formula; symmetry; case; method; remark; result; experiment
ScGaAu2O6; P2/m; -; PBEsol; -; ΔHf -1.42 eV per atom; -
PdRhIn2; Fm-3m; -; SCAN; -; "average DOS within approximately ±0.2 eV of the Fermi level 0.505 states/eV per atom; average band velocity magnitude at EF 6.932 10⁵ m/s"; -
WTlOI2Br2; C2/m; -; LDA; -; ΔHf -1.34 eV per atom; -
GaAl3N3P; Cm; -; r²SCAN+SOC; -; ΔHf -0.90 eV per atom; -
ZrPdGe2; P4/nmm; -; SevenNet-l3i5 (machine-learned potential); -; "Hill-averaged shear modulus GH 36.87 GPa; modulus of elasticity (Hill average) 100.8 GPa; elastic modulus C11 162.0 GPa; elastic modulus C12 117.2 GPa; elastic modulus C13 102.8 GPa; elastic modulus C33 167.4 GPa"; -
Cs2TlPO4; Imm2; -; r2SCAN; -; "mass density 5.469 g cm⁻³; average distance from each atom to its closest neighbor 2.031 angstrom; lattice parameter a 6.003 angstrom; unit-cell edge length b 8.761 angstrom; lattice parameter c 6.525 angstrom; mean distance d_avg of the 7 nearest atoms from the Cs site 3.123 angstrom"; -
KLi2Ag2NBr2; R-3m; -; r²SCAN+SOC; doubtful: it includes the strain energy of another functional's geometry; excess enthalpy over a mechanical mixture of R-3m KLi4NBr2 and R-3m KAg4NBr2 43.16 meV atom⁻¹; -
ThTeF2; Pmmn; -0.8% uniaxial strain along [001]; Hartree-Fock; -; atomic volume 20.5 Å³/atom; -
Ta2PtAl3; R-3m; -; PBEsol; without LO-TO splitting; top zone-centre optical mode 549 1/cm; -
In3AlP3As; Cm; -; PBEsol; -; min. optical phonon freq. at Γ (imag. as negative) 47.81 1/cm; -
ordered In0.5Al0.5P; P-4m2; +1.5% biaxial strain in the (110) plane, other dimensions held; LDA; -; calculated Eg (direct) 1.495 eV; In0.5Al0.5P (zincblende random alloy, F-43m): smallest direct gap = 2.6 eV (film, low-temperature optical absorption)
BaLaAgS3; Cmcm; -1.5% uniaxial strain along [001]; HSE06; without LO-TO splitting; top zone-centre optical mode 274 1/cm; -
MgPdCuGa; F-43m; -; PBEsol; -; atomic volume 14.3 Å³/atom; -
AlB2PAs2; Imm2; +1.2% uniaxial strain along [010]; r2SCAN; -; "min. optical phonon freq. at Γ (imag. as negative) 158.7 1/cm; lattice thermal conductivity (κxx + κyy + κzz)/3 at 300 K 102.0 W/(m·K); lattice thermal conductivity (κxx + κyy + κzz)/3 at 300 K with one isotope per element 103.1 W/(m·K)"; -
MoCoRh5Ge; Pmmm; -; HSEsol; -; average DOS within approximately ±0.2 eV of the Fermi level 0.415 states/eV per atom; -
YAuGe; P63mc; -; PBEsol; -; average DOS within approximately ±0.2 eV of the Fermi level 0.252 states/eV per atom; -